{"formula": "SrCo2Sn2", "sg": "I4/mmm", "xc": "RPA@r²SCAN", "formation energy from the elements [eV/atom]": -0.20}
{"formula": "copper aluminum selenide (CuAlSe2)", "sg": "P42/m, #84", "case": "+2.25% biaxial strain in the (001) plane", "measured": "unstrained CuAlSe2 (I-42d): volume 21.54 Å³/atom (diffraction)", "xc": "SOGGA", "mean atomic volume [Å³/atom]": 24.9}
{"formula": "GeHfO3", "sg": "P21/m", "xc": "HSE06", "computed band-gap energy [eV]": 3.50}
{"formula": "La2CdCu", "sg": "P4/mmm, #123", "xc": "PET-OMat-S (machine-learned potential)", "isotropic shear modulus μ (Hill approximation) [GPa]": 18.76, "Hill-averaged Young's modulus [GPa]": 49.51, "C11 [GPa]": 66.34, "C12 [GPa]": 36.82, "C13 [GPa]": 35.63, "C33 [GPa]": 62.74}
{"formula": "La2Ni2AlSi", "sg": "P4mm", "xc": "r²SCAN", "theoretical density [g/cm3]": 5.931, "average nearest-neighbor distance [Å]": 2.600, "unit-cell parameter a [Å]": 4.186, "cell parameter along the c axis [Å]": 7.193, "average distance from the Ni site to its 4 nearest neighbors [Å]": 2.394}
{"formula": "V6GeSn5", "sg": "P3m1", "xc": "MS-B86bl", "remark": "doubtful: the run may have ended in a false, metastable or unconverged electronic or spin state", "magnetization M [μB/atom]": 0.31}
{"formula": "BaSrCdAs2", "sg": "Cmc21, #36", "case": "-3% biaxial strain in the (001) plane", "xc": "PET-OMat-S (machine-learned potential)", "lowest ω_opt(Γ) (< 0 if imaginary) [cm^-1]": 59.18}
{"formula": "K4Na2AsBi", "sg": "P-6m2", "xc": "HSE06", "computed band-gap energy [eV]": 0.40}
{"formula": "Ca2TlIO6", "sg": "R3, #146", "xc": "MS-PBEl", "formation energy from the elements [eV/atom]": -1.54}
{"formula": "Ca3Ga2O6", "sg": "I4/mmm, #139", "case": "at 6 GPa", "xc": "GW (G0W0@PBEsol)", "computed smallest direct gap [eV]": 4.509}
{"formula": "Sb2Se2Te", "sg": "R-3m, #166", "case": "+4.5% shear strain between [11-20] and [0001]", "xc": "rVV10", "ΔE vs. the undeformed cell [meV per atom]": 5.161, "shear stress τ [GPa]": 1.187}
{"formula": "Na2KPO4", "sg": "I-42m, #121", "xc": "MACE-MPA-0 (machine-learned potential)", "C44 [GPa]": 30.57, "νH": 0.282, "longitudinal wave velocity of the polycrystalline aggregate [km/s]": 5.407, "isotropic aggregate VS [km/s]": 2.980, "Debye temperature derived from elastic moduli [K]": 404.2}
{"formula": "MoV2", "sg": "I41/amd", "xc": "PBEsol", "computed band-gap energy [eV]": 0.00}
{"formula": "lutetium sesquiselenide (Lu2Se3)", "sg": "R-3c, #167", "xc": "HSE06", "computed band-gap energy [eV]": 2.89}
{"formula": "delta-GaSe", "sg": "P63mc", "measured": "GaSe (P63mc): band gap 2.3 eV (film, 3 layers, 77 K, scanning tunnelling spectroscopy)", "xc": "HSE06+D3(BJ)", "computed band-gap energy [eV]": 1.87}
{"formula": "PbZn3O4", "sg": "P-4m2, #115", "xc": "PBEsol", "mean atomic volume [Å³/atom]": 13.7}
{"formula": "Ti3MoIr2", "sg": "Cmmm, #65", "case": "+1% biaxial strain in the (001) plane", "xc": "r²SCAN", "longest Ti bond length in the first coordination shell [Å]": 2.719, "out-of-plane strain ε⊥ for the (001) orientation [%]": -0.859}
{"formula": "MoMnIrSi", "sg": "Imm2, #44", "xc": "vdW-DF-C09", "magnetization M [μB/atom]": 0.55}
{"formula": "NiCo2Ge2", "sg": "P3m1, #156", "xc": "HSE06", "average DOS within approximately ±0.2 eV of the Fermi level [states/eV per atom]": 0.274, "isotropic shear modulus μ (Hill approximation) [GPa]": 78.06, "Hill-averaged Young's modulus [GPa]": 206.1, "C11 [GPa]": 322.1, "C12 [GPa]": 188.1, "C13 [GPa]": 79.48}
{"formula": "MgTlBiCl6", "sg": "P312, #149", "case": "+2.4% biaxial strain in the (11-20) plane", "xc": "PET-OMat-S (machine-learned potential)", "ΔE vs. the undeformed cell [meV per atom]": 2.377, "avg. in-plane stress (+ = tension) [GPa]": 0.497}
{"formula": "CoNi4", "sg": "Immm, #71", "xc": "r²SCAN", "remark": "without LO-TO splitting", "maximum zone-center phonon frequency (no LO-TO splitting) [cm^-1]": 276}
{"formula": "CaPtPb2O6", "sg": "Cmmm", "case": "+4.5% uniaxial strain along [100], other dimensions held", "xc": "PBEsol", "remark": "doubtful: the average over energy may be far from the value at the Fermi level itself, and can even change the other way", "average DOS within approximately ±0.2 eV of the Fermi level [states/eV per atom]": 0.346}
{"formula": "NbAuAl", "sg": "P63/mmc, #194", "xc": "PBEsol", "bulk elastic modulus [GPa]": 172}
{"formula": "GeSn", "sg": "Pmma", "xc": "WC", "average DOS within approximately ±0.2 eV of the Fermi level [states/eV per atom]": 0.094}
{"formula": "hexagonal Sb2Te", "sg": "P-3m1, #164", "case": "-1.6% uniaxial strain along [1-100]", "measured": "Sb2Te (P-3m1): highest zone-centre phonon 162 cm⁻¹ (film, Raman at room temperature)", "xc": "rVV10", "remark": "without LO-TO splitting", "maximum zone-center phonon frequency (no LO-TO splitting) [cm^-1]": 164}
{"formula": "BaCdF4", "sg": "Cmcm, #63", "xc": "r²SCAN+D3(BJ)", "average electron effective mass [m₀]": 0.55}
{"formula": "CaGa3", "sg": "Pm-3m, #221", "xc": "HSE06", "remark": "doubtful: it includes the strain energy of another functional's geometry", "formation energy from the elements [eV/atom]": -0.26}
{"formula": "NaAsTe2", "sg": "R-3m", "xc": "vdW-DF-cx", "Debye temperature derived from elastic moduli [K]": 202.9}
{"formula": "KNa2P", "sg": "R3m", "xc": "PET-MAD-S 1.6 (machine-learned potential)", "isotropic shear modulus μ (Hill approximation) [GPa]": 10.18, "Hill-averaged Young's modulus [GPa]": 25.25, "C11 [GPa]": 48.43, "C12 [GPa]": 14.08, "C13 [GPa]": 1.39, "C33 [GPa]": 26.07}
{"formula": "titanium(IV) selenide (TiSe2)", "sg": "Pbcn, #60", "measured": "TiSe2 (P-3m1): volume 21.80 Å³/atom (diffraction)", "xc": "PET-OMAD-S (machine-learned potential)", "mean atomic volume [Å³/atom]": 20.8}
{"formula": "InGaAlPAs2", "sg": "Cm, #8", "xc": "r²SCAN", "maximum phonon frequency at Γ (simulation cell) [cm^-1]": 416.1, "formation energy referenced to the Cm phases of Ga2AlPAs2 and In2AlPAs2 [meV per atom]": 2.663}
{"formula": "Co2Ni3Ru3", "sg": "Immm", "xc": "SevenNet-0 (machine-learned potential)", "formation energy from the elements [eV/atom]": 0.10}